Within HSE06, gallium aluminum nitride (GaAl2N3) in P31m, trigonal is found to have a calculated band gap Eg of 4.8 eV. In experiments on GaAl2N3 (alloy, P63mc), the band gap is 4.87 eV (film, optical transmittance and reflectance). A nanosheet of AsP in P2/m, monoclinic (1-layer slab) was studied in PBEsol+D3(BJ), where its calculated band gap Eg equals 1.7 eV. In experiments on bulk AsP (alloy, Cmce), the band gap is 0.23 eV (FTIR absorption).